Calculated properties

compound  symmetry  case  experimental value  theory  calculated band gap [eV]
MnP-type WP  Pnma  (110) surface, 7.0 Å film  bulk WP (Pnma): band gap = 0 eV (a metal, no gap)  DFT-HSE06  0.00
CaY₅Ag₃  Amm2  -  -  DFT (LDA)  0.00
AuCuSn₃ (100)  P-1  thickness t = 7.7 Å  -  DFT-HSE06  0.00
Ta₄WC₅  -  film with its surfaces parallel to the (100) planes, slab thickness ca. 14 Å, Miller indices {211} in the underlying cubic lattice, Nb substitution at the outermost Ta positions  -  DFT-HSE06  0.00
α-Sr₂VO₄ (001)  I4/mmm  thickness t = 18.9 Å  Sr2VO4 (I4/mmm): band gap = 0.2 eV (film, optical conductivity)  r2SCAN+rVV10  0.00
MgPb₂S₂Se (10-10)  P-3m1  thickness t = 14.0 Å  -  DFT (LDA)  0.60
CdS  R3m  -  CdS (phase not stated): band gap = 2.42 eV (direct, bulk)  HSEsol  1.99
BaLaSi₂ (100)  Cmcm  thickness t = 11.4 Å  -  DFT-HSE06  0.00
CsRb₄Br₅  Immm  -  -  r2SCAN+D4+SOC  4.66
KBiS₂  P-3m1  -  KBiS2 (R-3m): band gap = 1.55 eV (powder, diffuse reflectance)  optB86b-vdW  1.24
W₂MoS₄Te₂  Cm  -  -  CAM-B3LYP  4.19
Nb5VW4  P4/mmm  (101) surface, 9.4 Å film  -  r2SCAN+rVV10  0.00